At the DFT-PBE level, Pt3Sn (space group Pm-3m) (on the lattice of Ti3Sn) shows a DOS near E_F (about ±0.2 eV) of 0.308 states/eV per atom, a ⟨v_F⟩ of 2.769 10⁵ m/s, a Hill shear modulus of 38.52 GPa, a VRH Young's modulus of 105.0 GPa, an elastic stiffness c11 of 172.7 GPa and an elastic stiffness c12 of 105.1 GPa. According to DFT-PBEsol, tantalum metal (Ta) (space group Im-3m) (pressurized to 3 GPa) has a DOS near E_F (about ±0.2 eV) of 1.287 states/eV per atom, a ⟨v_F⟩ of 6.222 10⁵ m/s and a melting point of 3189 K. Experiment gives Ta (bcc, Im-3m) at ambient pressure a melting point of 3000 °C. At the DFT-PBE level, MnTaP2 (space group P-3m1) (on the lattice of MnVP2) shows a DOS near E_F (about ±0.2 eV) of 0.511 states/eV per atom, a ⟨v_F⟩ of 3.528 10⁵ m/s, a spin polarisation near the Fermi level of -3.57 % and a largest local magnetic moment (spin contribution) of 1.617 μB. At the DFT-PBEsol level, GdCoNi4 (space group Cmmm) (under uniaxial strain of +1.5% in the [100] direction) shows a DOS near E_F (about ±0.2 eV) of 1.210 states/eV per atom, a spin polarisation near the Fermi level of -54.25 %, a largest local magnetic moment (spin contribution) of 6.718 μB, a strain energy E_s of 1.641 meV atom⁻¹ and an axial stress under uniaxial loading (tensile positive) of 2.641 GPa. According to PBE+rVV10L, VNbO4 (space group Cmmm) (biaxial ε_∥ = +3%, (010) plane) has a DOS near E_F (about ±0.2 eV) of 0.581 states/eV per atom, a spin polarisation near the Fermi level of 86.56 % and a largest local magnetic moment (spin contribution) of 1.581 μB. According to DFT-PBEsol, MgSnH3 (space group Cmcm) has a DOS near E_F (about ±0.2 eV) of 0.180 states/eV per atom. At the LAK level, Cd4SnSeTe4 (space group P4mm) (remark: doubtful: the cell's symmetry or starting geometry may have kept it from a lower structure) shows a DOS near E_F (about ±0.2 eV) of 0.550 states/eV per atom. According to PBE+D3(BJ), NaGaSSe (space group P-6m2) has a DOS near E_F (about ±0.2 eV) of 0.472 states/eV per atom. At the DFT-PBEsol level, Y2PdInSn4 (space group P4/mmm) shows a DOS near E_F (about ±0.2 eV) of 0.483 states/eV per atom. At the rev-vdW-DF2 level, La8Te (space group P-62m) (biaxial ε_∥ = +3%, (11-20) plane) shows a DOS near E_F (about ±0.2 eV) of 1.399 states/eV per atom. According to DFT-r2SCAN, ScAu2 (space group I4/mmm) has a DOS near E_F (about ±0.2 eV) of 0.331 states/eV per atom and a ⟨v_F⟩ of 6.111 10⁵ m/s. At the DFT-PBEsol level, WMo (space group Ama2) shows a DOS near E_F (about ±0.2 eV) of 0.497 states/eV per atom. According to DFT-r2SCAN, indium metal (In) (space group Im-3m) has a DOS near E_F (about ±0.2 eV) of 0.444 states/eV per atom and a ⟨v_F⟩ of 15.94 10⁵ m/s. At the SCAN level, HfNb2 (space group Fd-3m) shows a DOS near E_F (about ±0.2 eV) of 1.834 states/eV per atom. According to r2SCAN+D3(BJ), MoReS4 (space group Cm) has a DOS near E_F (about ±0.2 eV) of 0.469 states/eV per atom. At the DFT-r2SCAN level, nickel (Ni) (space group Im-3m) shows a DOS near E_F (about ±0.2 eV) of 1.463 states/eV per atom, a ⟨v_F⟩ of 2.981 10⁵ m/s, a spin polarisation near the Fermi level of -80.36 % and a largest local magnetic moment (spin contribution) of 0.706 μB. Experimentally, Ni (Fm-3m) has an ordered moment of 0.6 μB (for Ni, reduced to saturation at 0 K).